DFT results

At the BEEF-vdW level, Mg2Al2MnS6 (C2/m) shows a formation energy of -1.2 eV per atom.
In experiments on Bi2S3 (orthorhombic, Pnma), the formation enthalpy is -143.1 kJ/mol (298 K). At the rev-vdW-DF2 level, bismuth sulfide (P21/c, No. 14) (remark: doubtful: it relaxed to a cell whose proportions differ from the given one's by over 8%) shows a formation energy of -0.4 eV per atom.
At the vdW-DF-cx level, Cd3Ag2Zn2P4 (P-3m1, No. 164) (remark: doubtful: it includes the strain energy of another functional's geometry) shows a formation energy of 0.1 eV per atom.
According to HSE, Ta2Nb3Te4 (Cm, No. 8) (remark: doubtful: it includes the strain energy of another functional's geometry) has a formation energy of -0.4 eV per atom.
According to MACE-MPA-0+D3(BJ) (machine-learned potential), C3H7NO2Se (P212121, No. 19) has a formation energy of -0.6 eV per atom.
At the r²SCAN level, Sr2HfZrF12 (C222, No. 21) shows a formation energy of -4.2 eV per atom.
According to rev-vdW-DF2, Ti2WB2 (P4/mbm, No. 127) (remark: doubtful: it includes the strain energy of another functional's geometry) has a formation energy of -0.7 eV per atom.
At the PET-OMat-S (machine-learned potential) level, Nb8V (I4/mmm, No. 139) shows a formation energy of 0.0 eV per atom.
According to RPA@r2SCAN, TiCuSi (P63/mmc, No. 194) has a formation energy of -0.4 eV per atom.
At the PET-MAD-S 1.6 (machine-learned potential) level, Au2CuGa (Fm-3m) shows a formation energy of -0.1 eV per atom.
According to MACE-MPA-0 (machine-learned potential), YPtPdIn (P63mc, No. 186) has a formation energy of -0.9 eV per atom.
At the GGA-PBEsol level, GdNi4Ga2Al (R-3m) shows a formation energy of -0.5 eV per atom.
According to PET-MAD-S 1.6 (machine-learned potential), InGaAl8As4Bi6 (Pm, No. 6) has a formation energy of -0.2 eV per atom.
According to GGA-PBEsol, NaNbI5Cl (P1, No. 1) has a formation energy of -0.9 eV per atom.
Measurements on CaNb2O6 (Pbcn) find a formation enthalpy of -2664 kJ/mol (powder, 298.15 K). According to WC, CaNb2O6 (P4/mmm) (remark: doubtful: it includes the strain energy of another functional's geometry) has a formation energy of -2.9 eV per atom.
At the GGA-PBEsol level, TaW3Si8 (C2/m, No. 12) shows a formation energy of -0.5 eV per atom.
At the r²SCAN level, Ir4Zn3Sn (I4/mmm) shows a formation energy of -0.2 eV per atom.
According to HSE, Sr2PtNiO6 (R-3, No. 148) (remark: doubtful: it includes the strain energy of another functional's geometry) has a formation energy of -1.5 eV per atom.
At the r2SCAN+SOC level, Ta8Ru3Cu (P4/mmm, No. 123) shows a formation energy of -0.2 eV per atom.
According to GGA-PBEsol, TaW2Mo5 (P4/mmm, No. 123) has a formation energy of -0.1 eV per atom.
According to RPA@r2SCAN, Ca2CN2H2 (P-3m1, No. 164) has a formation energy of -0.8 eV per atom.
At the rev-vdW-DF2 level, Ni2CrS4 (I-42m) shows a formation energy of -0.6 eV per atom.
According to LDA, Sn2Ge5S7 (R-3m) has a formation energy of -0.5 eV per atom.
According to r²SCAN, Li3SbSSe3 (R3m, No. 160) has a formation energy of -0.9 eV per atom.
At the r2SCAN+D3(BJ) level, Zr3S2Te4 (P3m1, No. 156) shows a formation energy of -1.3 eV per atom.
According to PET-OMat-S (machine-learned potential), Cu4S3 (I41/amd, No. 141) has a formation energy of -0.1 eV per atom.
According to HSE, TiV15 (Pm-3m, No. 221) has a formation energy of 0.0 eV per atom.
At the HSE level, SnHfMoS6 (P3m1, No. 156) (remark: doubtful: it includes the strain energy of another functional's geometry) shows a formation energy of -0.8 eV per atom.
According to rVV10, Ta4ZrTe10 (R3m, No. 160) has a formation energy of -0.3 eV per atom.
According to HSE, Hf2Nb3WN6 (Amm2, No. 38) has a formation energy of -1.2 eV per atom.
At the RPA@r2SCAN level, HfTiRuFe (P4mm, No. 99) shows a formation energy of -0.5 eV per atom.
At the PBEsol+D3(BJ) level, Li2CdSiTe4 (I-42m, No. 121) shows a formation energy of -0.4 eV per atom.